DFT results

With LDA, we obtain for C₈H₁₈P₂O₄ (C2/m, No. 12) a calculated direct gap E_g,dir of 3.962 eV.
Calculations on Rb₄HfS₄ (I4̄2m, No. 121) with HSE06 yield a calculated direct gap E_g,dir of 3.409 eV.
Calculations on KBa2O6I (R-3) with HSE06 (remark: doubtful: the cell's symmetry or starting geometry may have kept it from a lower structure) yield a calculated direct gap E_g,dir of 5.190 eV.
With HSE06, we obtain for K5CuSb2 (R-3m) a calculated direct gap E_g,dir of 1.508 eV and a harmonic mean of the directional hole effective masses of 1.003 m0.
With DD-PBE0+SOC, we obtain for C₁₅Bi₂O₁₅W₃ (P1̄, No. 2) (at 1 GPa) a calculated direct gap E_g,dir of 2.846 eV.
With LDA, we obtain for Pb₄SnS₃Se₂ (I4/mmm, No. 139) (remark: doubtful: the gap is so narrow that the bands may be crossed or inverted) a calculated direct gap E_g,dir of 0.068 eV.
Calculations on MgCd3Te4 (I-42m) (+1.5% biaxial strain in the (110) plane) with HSE06 yield a calculated direct gap E_g,dir of 1.772 eV, a harmonic mean of the directional hole effective masses of 0.293 m0, a ΔE vs. the undeformed cell of 2.885 meV/atom and a half-trace of the in-plane stress tensor (compression negative) of 0.968 GPa.
Calculations on C₄Cl₆ (R3̄m, No. 166) (at 4.5 GPa) with HSE06+D3 yield a calculated direct gap E_g,dir of 5.371 eV and a harmonic mean of the directional hole effective masses of 1.222 m0.
Calculations on SrCaSe4 (P4/nbm) (on the lattice of SrCaTe4) with PBEsol yield a calculated direct gap E_g,dir of 1.197 eV.
With r2SCAN+D3(BJ), we obtain for Mo₃Se₄Te₂ (P3m1, No. 156) (at 1 GPa) a calculated direct gap E_g,dir of 0.730 eV.
With HSE06, we obtain for SiC (P3m1, No. 156) (-1% biaxial strain in the (11-20) plane) a calculated direct gap E_g,dir of 3.830 eV and a harmonic mean of the directional hole effective masses of 0.542 m0. When unstrained SiC (3C, F-43m) is measured, the smallest direct gap is 5.8 eV (X5v-X1c critical point transition, assigned with band calculation, reflectivity). When unstrained SiC (4H, P63mc) is measured, the hole mass is 1 m_e (density-of-states).
With HSE06, we obtain for Pb₂Cd₃SnS₆ (P3m1, No. 156) a calculated direct gap E_g,dir of 1.073 eV and a median energy of optical transitions of 3.689 eV.
With PBEsol, we obtain for Li2BaGeSTeSe2 (Cm) (on the lattice of Li2BaSiSTeSe2) a calculated direct gap E_g,dir of 0.887 eV.
With HSEsol, we obtain for In₄AlP₄Sb (Imm2, No. 44) a calculated direct gap E_g,dir of 0.922 eV and a median energy of optical transitions of 4.519 eV.
With LDA, we obtain for Sr2SnO4 (Fddd) a calculated direct gap E_g,dir of 2.433 eV. As measured, Sr2SnO4 (Cmce) has an optical gap of 4.6 eV (roughly, at an unstated temperature, by optical absorption).
With B3LYP, we obtain for downeyite (SeO₂) (+6.75% shear strain between [110] and [001]) a calculated direct gap E_g,dir of 5.583 eV and a median energy of optical transitions of 8.936 eV.